- palmierite-type Nb₂Ba₃O₈: PBE volume 18 Å³/atom; vs experimental value: volume 17.29 Å³/atom (diffraction)
- vacancy-ordered double perovskite TiCs₂Cl₆: PBE shear modulus (Hill average) 4.27 GPa, Young's modulus (Hill average) 10.98 GPa, elastic constant C11 13.19 GPa, elastic constant C12 6.27 GPa, elastic constant C44 4.91 GPa
- monoclinic Al₃Ga₃In₂N₈ [Pm]: LDA hole mass (harmonic mean over directions) 0.546 m_e
- tetragonal FeTi₂Hf [P4/mmm]: PET-OMat-S (machine-learned potential) energy of formation -0.1 eV/atom
- trigonal MoW₂TaN₄ [P3̄m1], under biaxial strain of -1.6% in the (0001) plane: r²SCAN strain normal to the (0001) plane 0.933 %
- Sc2InN3 [P-3m1]: LDA theoretical smallest direct gap 0.909 eV
- LaCu2PS2 [I4/mmm]: PBEsol energy of formation -0.5 eV/atom
- hcp Ag [P63/mmc], -1% biaxial strain in the (0001) plane: revPBE+D3(BJ) density of states within about 0.2 eV of the Fermi level 0.282 states/eV per atom, mean Fermi velocity 13.32 10⁵ m/s, mean in-plane stress, positive in tension -2.310 GPa
- FeCl2 [P42/mnm]: PET-OMat-S (machine-learned potential) (remark: not the ground state) volume 21 Å³/atom; vs experimental value: FeCl2 (R-3m): volume 21.91 Å³/atom (diffraction)
- Mg3Ru2 [P4132], -0.5% biaxial strain in the (001) plane: PET-OMAD-S (machine-learned potential) volume 16 Å³/atom; vs experimental value: unstrained Mg3Ru2 (P4132): volume 16.68 Å³/atom (293 K, diffraction)
- orthorhombic Zn₆AuNi₅ [Pmmm], uniaxial strain ∥ [100]: -1%: r²SCAN density of states within about 0.4 eV of the Fermi level 0.319 states/eV per atom
- tetragonal TiSnBa₂O₆ [P4/mmm], (110) biaxial strain, ε∥ = +3%, ε⊥ = 0: SevenNet-0 (machine-learned potential) energy relative to the unstrained cell 25.45 meV/atom, mean in-plane stress, positive in tension 9.118 GPa